formula  space group  case  method  volume [Å^3/atom]  measured
FeNi2ZnN  P4/mmm  -  DFT (PBEsol)  10.2  -
cubic Co3 Ni1 Si8  No. 221  +3% biaxial strain in the (110) plane  HISS  12.6  -
LT-TiPtGe  -  -1.5% biaxial strain in the (110) plane  DFT (PBEsol)  16.9  -
orthorhombic Ag1 Ba4 Li3 P4  No. 44  -  PET-OMat-S+D3(BJ) (machine-learned potential)  24.9  -
tetragonal Ag1 Sc1 Te2  No. 115  -  DFT-LDA  28.8  -
trigonal O6 Ru2 Sr1  No. 162  +0.8% biaxial strain in the (10-10) plane  GAM  14.3  -
trigonal S5 Te3 Ti4  No. 156  -  r²SCAN+D3(BJ)-ATM  22.5  -
tetragonal Cs1 H2 I4 K1  No. 97  -  TPSSh  41.8  -
monoclinic C2 Cl4 Lu3 Sc1  No. 6  -  r²SCAN+D3(BJ)  19.5  -
GeS2  I-42d  +1.2% biaxial strain in the (110) plane  DFT (PBEsol)  23.8  unstrained GeS2 (I-42d): volume = 22.88 Å³/atom (diffraction)
monoclinic Br1 Cd1 Sb1  No. 11  -  optB88-vdW  32.4  -
AlVO4  F-43m  at 6 GPa  MACE-MPA-0 (machine-learned potential)  20.7  -
rhombohedral Ge1 Si1  No. 166  -  Tersoff (force field)  21.3  -
Rb2CuAgZn2Se4  C2/m  -  r2SCAN meta-GGA  26.9  -
cubic Fe1 In1 Ir1 Ti1  No. 216  -  SOGGA  14.4  -
trigonal Pd1 Pt1 S1 Te3  No. 156  -  HSE06+D3(BJ)  21.1  -
tetragonal Ba2 F1 In1 O3  No. 129  -2% biaxial strain in the (001) plane  WC  16.8  -
tetragonal Cu1 Pt4  No. 87  -1.6% biaxial strain in the (001) plane  DFT (PBEsol)  14.3  -
YRu2Ga3  P6/mmm  -  HSE06 hybrid DFT  17.0  -
monoclinic Mg1 Pb1 Sn1 Te4 Zn1  No. 10  -  r2SCAN meta-GGA  29.2  -
trigonal Cd5 Mg1 S2 Te4  No. 156  at 1.5 GPa  TM  29.9  -
Zr2Ta2CN  P2/m  -  SevenNet-0 (machine-learned potential)  15.2  -
monoclinic Ga2 Na2 O2 S1 Se1  No. 6  -2% biaxial strain in the (001) plane  DFT (PBEsol)  18.7  -
orthorhombic Ge4 S3 Se2 Sr1  No. 71  -  r²SCAN+rVV10+SOC  22.3  -
tetragonal Hf2 Nb2 Zn1  No. 139  -  DFT (PBEsol)  18.3  -
super-Cmcm indium antimonide  -  -  optPBE-vdW  30.2  InSb (F-43m): volume = 34.12 Å³/atom (diffraction)
tetragonal F2 Ge1 Pb2 Te2  No. 115  -  r2SCAN meta-GGA  25.9  -
tetragonal Ba4 Ni1 Zn1  No. 123  -  optPBE-vdW  39.9  -
full-Heusler Ba$_2$AuSb  -  +3% biaxial strain in the (001) plane  TM  35.4  -
cubic Fe3 Ge1  No. 225  -  DFT-LDA  10.9  Fe3 Ge1 (P63/mmc): volume = 12.21 Å³/atom (diffraction)
tetragonal Br1 Cs2 I1 O8  No. 119  +0.5% biaxial strain in the (001) plane  r2SCAN meta-GGA  21.4  -
monoclinic Cd1 Hg4 S1 Se2 Te2  No. 8  -  DFT (PBEsol)  30.1  -